Calculated properties

A (112̄0)-oriented surface of rhombohedral F6 K1 P1 (R3̄) (t_film = 14.6 Å) was studied in HSE06, where its ionization potential equals 10.87 eV. Within HSE03, a (112̄0)-oriented surface of hexagonal Ag1 Al2 Pt1 Ti2 (P6̄m2) (t_film = 8.8 Å) is found to have a calculated band gap of 0.00 eV. Within MS0, a neutral arsenic-on-antimony antisite defect (site 1 of 3) in orthorhombic As3 Ga5 In1 Sb3 (Pmm2) (24-atom cell, μi = μi(pure element)) (remark: doubtful: it includes the strain energy of another functional's geometry) is found to have a formation energy of -0.45 eV. A neutral hydrogen interstitial defect in hexagonal B1 Ge3 Mn5 (P6₃/mcm) (cell size N_atoms = 36) was studied in r²SCAN, where its density of states within about 0.4 eV of the Fermi level equals 0.364 states/eV per atom, its spin polarisation near the Fermi level equals -19.85 %, its net spin moment of the cell equals 52.28 μB and its largest spin moment on one atom equals 2.908 μB. Experimentally, Ba1 Fe2 O8 P2 (R-3) has a = 4.873, c = 23.368 Å (293 K). rhombohedral Ba1 Fe2 O8 P2 (R3̄) was studied in r²SCAN, where its lattice constant a equals 4.845 Å, its lattice constant c equals 23.48 Å, its density equals 4.580 g/cm³, its mean distance to the nearest neighbour equals 1.726 Å and its mean distance from Fe to its 6 nearest neighbours equals 2.109 Å. The (100) surface of AgZn2GaS4 (I-42m) (11.0 Å film) was studied in HSE06, where its calculated smallest direct gap equals 2.495 eV. Within HSE06, a neutral tin vacancy defect (site 2 of 4) in tetragonal La2 Mg1 Sn9 (P4/mmm) (24-atom cell, μi = μi(pure element)) (remark: doubtful: it includes the strain energy of another functional's geometry) is found to have a formation energy of 0.95 eV. Within HISS, magnesium-site niobium in orthorhombic Mg2 N3 P1 (Cmc2₁) (1/12 substitution) is found to have a calculated gap between filled and empty levels of 2.142 eV, a net spin moment of the cell of 3 μB and a largest spin moment on one atom of 1.508 μB. A (110)-oriented surface of cubic Co1 U1 (I2₁3) (t_film = 8.8 Å) was studied in PBEsol+SOC (remark: doubtful), where its largest spin moment on one atom equals 0.829 μB and its largest orbital moment on one atom, in size equals 0.466 μB. Within GGA-PBEsol, As substituting for Se (next to 1 Hg and 3 Zn) in HgZn3Se2Te2 (R3m) (25% As) is found to have a calculated gap between filled and empty levels of 0.000 eV. Within r2SCAN+SOC, La2Zn2SiGe (C2/m) is found to have a density of states within about 0.4 eV of the Fermi level of 0.554 states/eV per atom. Within r²SCAN, tantalum-site niobium in a sheet of C1 S2 Ta2 (1/14 substitution) is found to have a lattice constant a of 3.287 Å, a height between the outermost atoms of 5.578 Å, a mean distance from the doped site to its 6 nearest neighbours of 2.377 Å and a change in area per atom of 0.037 %. Magnesium-site gold (site 2 of 2) in monoclinic ordered Mg₀.₅Hg₀.₅S (Cm) (1/8 substitution) was studied in LDA (remark: doubtful: the moment doesn't fit the electron count, so bands are partly filled on this k-mesh), where its net spin moment of the cell equals 0.834 μB and its largest spin moment on one atom equals 0.213 μB. Within GGA-PBEsol, neutral interstitial hafnium in monoclinic ordered Hf₀.₅Ti₀.₅MoN (Pm) (cell size N_atoms = 24) (remark: doubtful: the average over energy may be far from the value at the Fermi level itself, and can even change the other way) is found to have a density of states within about 0.4 eV of the Fermi level of 0.504 states/eV per atom. Within PBEsol+D3(BJ), monoclinic Al1 Cu1 Se1 Te1 (Cc) is found to have a hole mass (harmonic mean over directions) of 0.295 m_e. Platinum-site gold (site 1 of 3) in monoclinic Pt3 Si1 (C2/m) (1/24 substitution) was studied in HSE06, where its substitution energy equals 1.07 eV. A (112̄0)-oriented surface of trigonal Ga2 La1 Ni2 Sc1 (P3̄m1) (t_film = 8.5 Å) was studied in LDA (remark: doubtful: it includes the strain energy of another functional's geometry), where its surface energy equals 1.59 J/m². Within LAK, the (110) surface of cubic BAs (F-43m) (6.8 Å film) is found to have an ionization potential of 5.57 eV. tetragonal In1 Ti8 (I4/mmm) was studied in MACE-MPA-0 (machine-learned potential), where its formation energy equals -0.04 eV per atom. Within vdW-DF2, a sheet of Y2CI2 (R-3m) (1 layer) (remark: doubtful: it includes the strain energy of another functional's geometry) is found to have a formation energy of -1.19 eV per atom. A (0001)-oriented surface of hexagonal Al3 Co1 (P6₃/mmc) (t_film = 3.7 Å) was studied in rVV10 (remark: doubtful: it includes the strain energy of another functional's geometry), where its surface energy equals 1.68 J/m². A (001)-oriented surface of monoclinic Ag1 Pd3 Zn1 (C2/m) (t_film = 7.0 Å) was studied in GGA-PBEsol, where its work function equals 4.62 eV. Within GGA-PBEsol, a (001)-oriented surface of tetragonal Fe4 Mn1 (I4/mmm) (t_film = 21.0 Å) is found to have a work function of 4.03 eV. Mn2ZnGa (Fm-3m) was studied in LDA (remark: doubtful: it includes the strain energy of another functional's geometry), where its formation energy equals 0.22 eV per atom.